{"compound": "ordered KCl₀.₈I₀.₂", "space_group": "R3̄m, #166", "system": "4 GPa", "method": "PBEsol", "volume per atom [A^3/atom]": 27.9}
{"compound": "F₃MnNa", "space_group": "Pm3̄m, #221", "method": "PBEsol", "volume per atom [A^3/atom]": 13.9, "measured": "F3MnNa (Pnma): volume 12.76 Å³/atom (diffraction)"}
{"compound": "O₈VWZr₂", "space_group": "Cmmm, #65", "method": "PBEsol", "volume per atom [A^3/atom]": 11.8}
{"compound": "Al₂Ru₂TiW", "space_group": "Imm2, #44", "method": "PBE", "volume per atom [A^3/atom]": 14.9}
{"compound": "Hf2Ti3CN4", "space_group": "R3m", "system": "-2% biaxial strain in the (0001) plane", "method": "PBE", "volume per atom [A^3/atom]": 10.3}
{"compound": "C5Si7", "space_group": "Cm", "method": "PET-MAD-S 1.6 (machine-learned potential)", "volume per atom [A^3/atom]": 12.0}
{"compound": "H₃MnNa", "space_group": "Pm3̄m, #221", "system": "+1.5% biaxial strain parallel to (111)", "method": "SevenNet-0 (machine-learned potential)", "remark": "not the ground state", "volume per atom [A^3/atom]": 9.2}
{"compound": "AsBrMo", "space_group": "R3m, #160", "system": "0.5 GPa", "method": "LDA", "volume per atom [A^3/atom]": 19.1}
{"compound": "CoFe", "space_group": "R3̄m, #166", "method": "PBEsol", "volume per atom [A^3/atom]": 10.8, "measured": "CoFe (Pm-3m): volume 11.66 Å³/atom (diffraction)"}
{"compound": "Ba₄BiSb", "space_group": "I4mm, #107", "method": "MACE-MPA-0 (machine-learned potential)", "volume per atom [A^3/atom]": 44.6}
{"compound": "Co₆Fe", "space_group": "R3̄m, #166", "system": "-0.75% biaxial strain parallel to (0001)", "method": "PET-OMat-S (machine-learned potential)", "volume per atom [A^3/atom]": 10.9}
{"compound": "ordered MoS₁.₅Se₀.₅", "space_group": "Pmm2, #25", "system": "+3.6% biaxial strain parallel to (010)", "method": "GFN1-xTB (tight binding)", "remark": "doubtful: it relaxed to a cell whose proportions differ from the given one's by over 8%", "volume per atom [A^3/atom]": 19.6}